Calculations on ordered Cd0.5Zn0.5P2 in F222 with PET-OMat-S (machine-learned potential) yield a lowest q = 0 optical phonon frequency ν_opt (minus sign if imaginary) of 60.08 cm⁻¹.
Calculations on intermetallic AuCuAl4 in Cccm (+2.4% uniaxial strain along [100], other dimensions held) with MACE-MPA-0 (machine-learned potential) yield a strain-induced change in total energy of 4.628 meV per atom and a uniaxial stress (tension positive) of 3.610 GPa.
Calculations on TiNbCr2C2 (titanium niobium chromium carbide) in P4mm with SevenNet-0 (machine-learned potential) yield a formation energy from the elements of -0.5 eV/atom.
With PBE+rVV10L, we obtain for 2H-SnS2 in P-3m1 a cell volume per atom of 24 Å3/atom.
Calculations on rock-salt LiCl in Fm-3m with r2SCAN yield a formation energy from the elements of -2.1 eV/atom. In the lab, LiCl (Fm-3m) shows a formation enthalpy of -408.5 kJ/mol (compiled standard enthalpy).
With SCC-DFTB (tight binding), we obtain for hcp Ag (+1.5% biaxial strain in the (11-20) plane) a cell volume per atom of 19 Å3/atom. When unstrained Ag (P63/mmc) is measured, the volume is 17.81 Å³/atom (diffraction).
Calculations on a sheet of Bi2Te3 (bismuth telluride) with PBE yield a length of lattice vector a of 4.431 Å, an average nearest-neighbor distance of 3.123 Å and a vertical height h between the lowest and highest atoms of 7.567 Å.
Calculations on Sr2SnRuO6 (strontium tin ruthenium oxide) in I4/m with PBE yield a magnetization M of 0.2 μB per atom.
With PET-MAD-S 1.6 (machine-learned potential), we obtain for ordered Mo0.5W0.5B4 in C2/m (+2.4% uniaxial strain along [001], other dimensions held) a strain-induced change in total energy of 11.58 meV per atom and a uniaxial stress (tension positive) of 17.36 GPa.
With PBE+U, we obtain for CaMn3PtO6 (calcium manganese platinum oxide) in R-3c a length of lattice vector a of 9.331 Å and a unit-cell parameter c of 10.93 Å.
Calculations on TiSiO4 in P2 (at 5 GPa) with r2SCAN yield a cell volume per atom of 14 Å3/atom.
With PBE, we obtain for ZrMoSi (zirconium molybdenum silicide) in P-62m (on the lattice of ZrRuSi) a calculated band gap Eg of 0.0 eV.
With PBEsol, we obtain for CaAgGaSb2 (calcium silver gallium antimonide) in P3m1 (-1% biaxial strain in the (0001) plane) a DOS within ~0.2 eV of EF of 0.283 states/eV per atom, a strain-induced change in total energy of 1.488 meV per atom and an average of the two in-plane principal stresses (tension taken as positive) of -0.833 GPa.
With AM05, we obtain for LiAsZr2O6 in P4/mmm (on the lattice of LiSbZr2O6) a calculated lowest direct band-gap energy E_dir of 1.064 eV.
With PET-OMat-S (machine-learned potential), we obtain for intermetallic Fe2PtNi5 in P4/mmm (+1% uniaxial strain along [001]) a strain-induced change in total energy of 0.531 meV per atom and a uniaxial stress (tension positive) of 1.485 GPa.
Calculations on hcp Rb in P63/mmc with PBE yield a DOS within ~0.2 eV of EF of 0.885 states/eV per atom, a G_VRH of 1.05 GPa, a polycrystalline Young's modulus (Hill) of 2.81 GPa, a stiffness matrix element C11 of 4.57 GPa, a stiffness matrix element C12 of 2.57 GPa and a stiffness matrix element C13 of 1.47 GPa. Experiment gives Rb (bcc (A2), Im-3m) a shear modulus of 0.912 GPa. Experiment gives Rb (bcc, Im-3m) a Young's modulus of 2.35 GPa (300 K, annealed).